Calculated properties

| Formula | Space group | System | Method | Remark | Result | experiment |
|---|---|---|---|---|---|---|
| quartz (SiO2) | No. 152 | at 5 GPa | HSE06@PBE | - | calculated bandgap energy 7.89 eV | SiO2 (quartz, P3121) at ambient pressure: band gap 9.0 eV (approximate) |
| Na2Cr2Al2O7 | No. 9 | - | PBE+U | - | ΔHf -2.45 eV per atom | - |
| PtNi3Si4 | R3 | -4.5% biaxial strain in the (0001) plane | GGA-PBEsol | - | a 6.209 Å; unit-cell parameter c 8.441 Å; ρ 8.546 g/cm³; mean nearest-neighbour distance 2.365 Å; shortest Pt–neighbor distance in the first coordination shell 2.416 Å; ε⊥ (normal to the (0001) plane) 6.612 % | - |
| NbWS2Se2 | - | atomically thin sheet, +3% biaxial strain in its plane | GGA-PBE | doubtful | vacuum work function 5.83 eV | - |
| LaScAlN3 | No. 107 | - | GGA-PBE | - | ΔHf -1.15 eV per atom | - |
| Nb2Se2STe | - | sheet, +2% uniaxial strain in its plane, at right angles to a shortest lattice vector | GGA-PBE | - | calculated bandgap energy 0.00 eV | - |
| ordered WS1.5Se0.5 | No. 164 | +2.4% biaxial strain in the (0001) plane, other dimensions held | DFT-LDA | - | calculated bandgap energy 0.61 eV | - |
| Zn2GeSiN4 | No. 7 | +1% uniaxial strain along [001] | SevenNet-0 (machine-learned potential) | - | E_strain 0.790 meV per atom; tension-positive uniaxial stress 2.328 GPa | - |
| TiMoRu2 | No. 123 | - | GGA-PBEsol | - | mean atomic volume 14.3 Å^3/atom | - |
| ordered In0.25Ga0.75N | No. 156 | - | GW (G0W0@PBE) | - | calculated bandgap energy 1.47 eV | In0.25Ga0.75N (alloy, wurtzite, P63mc): band gap 2.71 eV (film, spectroscopic ellipsometry) |
| SrLi3AuSb2 | No. 160 | - | GGA-PBEsol | - | ρ 6.001 g/cm³; mean nearest-neighbour distance 2.789 Å; a 4.623 Å; unit-cell parameter c 24.62 Å; average distance from the Li site to the atoms in its nearest-neighbour shell 2.926 Å | - |
| ordered GaP0.4As0.6 | No. 160 | +2.25% uniaxial strain along [11-20], other dimensions held | GGA-PBEsol | - | mean nearest-neighbour distance 2.400 Å; shortest Ga–neighbor distance in the first coordination shell 2.364 Å; largest Ga–ligand distance in the first coordination shell 2.460 Å | - |
| YScAlN3 | Cm | - | GGA-PBEsol | - | ΔHf -1.61 eV per atom | - |
| In2GaN3 | No. 8 | +1.2% uniaxial strain along [001] | GFN1-xTB (tight binding) | - | E_strain 0.593 meV per atom; tension-positive uniaxial stress 1.013 GPa | - |
| CuO | No. 194 | +2% biaxial strain in the (0001) plane | PBE+D3(BJ) | - | a 3.269 Å; unit-cell parameter c 16.47 Å; ρ 5.198 g/cm³; mean nearest-neighbour distance 1.889 Å; shortest O–neighbor distance in the first coordination shell 1.887 Å; largest O–ligand distance in the first coordination shell 1.889 Å | unstrained CuO (C2/c): density 6.5 g/cm³ (298 K) |
| Heusler Ru2FeSn | - | -2.4% biaxial strain in the (001) plane | GGA-PBEsol | - | ρ 10.97 g/cm³; mean nearest-neighbour distance 2.647 Å; shortest Ru–neighbor distance in the first coordination shell 2.647 Å; largest Ru–ligand distance in the first coordination shell 2.647 Å; ε⊥ (normal to the (001) plane) 2.981 % | - |
| KInBrI | No. 160 | at 1.5 GPa | GGA-PBE | - | electron band mass 0.40 mₑ | - |
| PtNi3GeSi3 | No. 6 | +4.5% shear strain between [010] and [100] | DFT-LDA | - | mean nearest-neighbour distance 2.294 Å; shortest Pt–neighbor distance in the first coordination shell 2.353 Å; largest Pt–ligand distance in the first coordination shell 2.784 Å | - |
| SrHfSi3O9 | No. 188 | - | BLYP | - | hole conductivity effective mass (directional harmonic mean) 2.748 mₑ | - |
| Co2FeCd | No. 225 | - | GGA-PBE | - | mean atomic volume 13.3 Å^3/atom | - |
| BaVP2O8 | No. 15 | - | r²SCAN | - | magnetization M 0.08 μB/atom | - |
| LuBiAl2O6 | R3 | - | GGA-PBE | - | electron band mass 0.46 mₑ | - |
| LaOI | No. 129 | - | r²SCAN+rVV10 | doubtful: it includes the strain energy of another functional's geometry | ΔHf -3.27 eV per atom | - |
| CuScO2 | No. 187 | - | GGA-PBEsol | - | a 3.624 Å; unit-cell parameter c 4.234 Å; ρ 4.845 g/cm³; mean nearest-neighbour distance 2.092 Å | - |